Simulation summary

compound & space group & case & method & V/N [A^3/atom] & observed \\
\hline
SrHfSb$_2$ & R-3m & - & r2SCAN+rVV10 & 29.6 & - \\
Zn$_3$P$_2$S$_8$ & I-4m2 & - & r2SCAN meta-GGA & 22.7 & Zn3P2S8 (P-4n2): volume = 21.31 Å³/atom (diffraction) \\
As$_2$O$_5$ & C2/c & ISPIN = 1 & r2SCAN meta-GGA & 11.4 & As2O5 (P212121): volume = 12.07 Å³/atom (diffraction) \\
In3AlN4 & Pmn21 & - & r2SCAN meta-GGA & 14.1 & - \\
Ge$_3$Sb$_2$O$_9$ & P6$_3$/m & - & HSE06 hybrid DFT & 15.8 & volume = 14.83 Å³/atom (diffraction) \\
wolframite-type ScNbO$_4$ & P2/c & - & HSE06 hybrid DFT & 11.6 & - \\
SbAsSe$_3$ & Pnma & - & HSE06+D3 & 24.1 & - \\
MnNi$_7$ & Fm-3m & - & DFT (PBEsol) & 10.6 & - \\
Fe$_2$Si$_3$ & P-3m1 & - & DFT (PBEsol) & 11.6 & - \\
LiCuIn$_4$ & I422 & - & r2SCAN meta-GGA & 20.4 & - \\
Ca$_{16}$Cr$_{15}$VO$_{48}$ & P-1 & - & r2SCAN+U & 10.5 & - \\
Ti$_{19}$O$_{30}$ & P1 & - & r2SCAN meta-GGA & 10.5 & - \\
Fe$_4$Al$_3$ & I4/mmm & - & r2SCAN meta-GGA & 12.5 & - \\
ScNi$_4$Sn & F-43m & - & r2SCAN meta-GGA & 13.3 & volume = 13.67 Å³/atom (diffraction) \\
Be$_8$Cd$_8$Sn$_{16}$BiP$_{31}$ & P1 & - & r2SCANh & 22.7 & - \\
Ce$_3$Zr$_5$O$_{16}$ & C222 & - & r2SCAN meta-GGA & 12.2 & - \\
InSbTe3 & P21/m & - & r2SCAN+rVV10 & 32.3 & - \\
chalcopyrite MgSiP$_2$ & - & - & HSE06 hybrid DFT & 20.8 & volume = 20.65 Å³/atom (diffraction) \\
ordered Hf$_{2.5}$Zr$_{2.5}$Ga$_3$ & Amm2 & - & r2SCAN meta-GGA & 20.0 & - \\
Y$_2$AlTe & Cmcm & - & r2SCAN meta-GGA & 27.3 & - \\
La$_8$Si$_5$ON$_{14}$ & P-1 & - & r2SCAN meta-GGA & 14.6 & - \\
CaMg$_7$Cd$_{16}$Se$_{16}$S$_8$ & Pm & - & HSEsol & 26.3 & - \\
ordered Sr$_{0.8}$Ca$_{0.2}$O & I4/m & - & r2SCAN+rVV10 & 16.3 & - \\
SbSi$_3$Te$_6$ & P2$_1$/m & - & r2SCAN+rVV10 & 28.5 & - \\